DFT results

Task: estimate the r2SCAN+U, at 300 K with vibrations result for monoclinic Mn$_5$O$_8$ [#12].
Answer: vibrationally corrected r²SCAN+U equilibrium volume at room temperature 10.62 Å3/atom
Experimentally, Mn5O8 (C2/m) has a volume of 10.42 Å³/atom (diffraction).

Q: What does r2SCAN+U, at 300 K with vibrations give for rhombohedral MnNiF$_6$ [#148]?
A: The vibrationally corrected r²SCAN+U equilibrium volume at room temperature is 11.74 Å3/atom.

Q: What does r2SCAN+U, at 300 K with vibrations give for Na4NiO4 [P-1]?
A: The vibrationally corrected r²SCAN+U equilibrium volume at room temperature is 13.25 Å3/atom.